First-principles data

DFT-r2SCAN gives B2 ScCo(110) (10.9 Å film) a net magnetic moment μ of 0.18 μB per atom.
HISS gives Co8N(111) (Fm-3m) (4.1 Å film) (remark: doubtful: the run may have ended in a false, metastable or unconverged electronic or spin state) a net magnetic moment μ of 1.71 μB per atom.
GAM predicts that CoPt2(110) (I4/mmm) (9.6 Å film) has a net magnetic moment μ of 0.97 μB per atom.
DFT-PBEsol gives MnFe6Al5 (Cmmm) a net magnetic moment μ of 0.37 μB per atom.
PBEsol+SOC gives CaMnSb2 (P4/nmm) (remark: not the ground state) a net magnetic moment μ of 0.77 μB per atom.
HISS predicts that Fe4Pt(110) (I4/m) (4.6 Å film) has a net magnetic moment μ of 2.75 μB per atom.
DFT-PBEsol gives Co2PtPd (P4/nmm) a net magnetic moment μ of 1.08 μB per atom.
DFT-r2SCAN predicts that BaCoAuP (P4/nmm) has a net magnetic moment μ of 0.14 μB per atom.
PBEsol+SOC predicts that V3Se4 (C2/m) has a net magnetic moment μ of 0.29 μB per atom.
DFT-PBEsol predicts that a (0001) thin film of MnAu3 (about 9 Å thick, with Pt for the outermost Au) has a net magnetic moment μ of 1.09 μB per atom.
PBEsol+SOC predicts that Co3Pd(0001) (P63/mmc) (8.2 Å film) has a net magnetic moment μ of 1.44 μB per atom.
DFT-r2SCAN predicts that a (001)-oriented surface of gadolinium disulfide (GdS2) (P21/c) (3.9 Å film) has a net magnetic moment μ of 2.33 μB per atom.
DFT-r2SCAN gives TaCrGaC(11-20) (P-3m1) (7.5 Å film) (remark: doubtful: differences from other cells or methods may come from unequal k-meshes, smearings or other settings) a net magnetic moment μ of 0.41 μB per atom.
MS-PBEl predicts that ZrCrGe (P-62m) has a net magnetic moment μ of 0.58 μB per atom.
DFT-PBEsol predicts that Fe12ZnInGe2 (I4/mmm) has a net magnetic moment μ of 1.72 μB per atom.
DFT-HSE06 predicts that the (11-20) surface of MoZnInF6 (P312) (5.5 Å film) has a net magnetic moment μ of 0.33 μB per atom.
In the lab, Fe0.5Ni0.5 (alloy, Fm-3m) shows a saturation moment per atom of 1.65 μB (magnetisation). WC gives L10 FeNi a net magnetic moment μ of 1.57 μB per atom.
v2-sregTM predicts that a (10-10) thin film of CrPdP (about 11 Å thick, with W for the outermost Cr) has a net magnetic moment μ of 0.57 μB per atom.
optPBE-vdW predicts that Y2CuS2Te2O14 (P-1) has a net magnetic moment μ of 0.05 μB per atom.
DFT-PBEsol gives Mn2SnF6(11-20) (P-31m) (5.5 Å film) a net magnetic moment μ of 1.11 μB per atom.
DFT-HSE06 gives FeRh3Al2 (P4/mmm) a net magnetic moment μ of 0.77 μB per atom.
DFT-PBEsol predicts that Fe4Pt2Pd3 (C2/m) has a net magnetic moment μ of 1.50 μB per atom.
DFT-HSE06 predicts that K2RuCl4Br2 (I4/mmm) has a net magnetic moment μ of 0.22 μB per atom.
HISS gives the (010) surface of Co3PdNi6 (P21/m) (7.0 Å film) a net magnetic moment μ of 1.15 μB per atom.
DFT-r2SCAN predicts that the (11-20) surface of VTlF2 (R-3m) (6.5 Å film) has a net magnetic moment μ of 0.76 μB per atom.
PBEsol+SOC gives PuNiC2(010) (Amm2) (9.0 Å film) a net magnetic moment μ of 1.21 μB per atom.
DFT-HSE06 predicts that the (010) surface of Mn2B (Fddd) (3.5 Å film) has a net magnetic moment μ of 2.22 μB per atom.
PBEsol+SOC predicts that hexagonal HoH3O3(0001) (3.5 Å film) has a net magnetic moment μ of 0.55 μB per atom.
DFT-r2SCAN predicts that the (110) surface of CrAl (Imma) (6.1 Å film) (remark: doubtful) has a net magnetic moment μ of 0.45 μB per atom.
DFT-HSE06 predicts that the (11-20) surface of Ba2PtNi (R3m) (6.5 Å film) has a net magnetic moment μ of 0.30 μB per atom.
DFT-PBEsol predicts that Pt5Ni(10-10) (P-62m) (12.2 Å film) has a net magnetic moment μ of 0.24 μB per atom.
SCAN predicts that Tl2VCl3F3 (Fmm2) has a net magnetic moment μ of 0.11 μB per atom.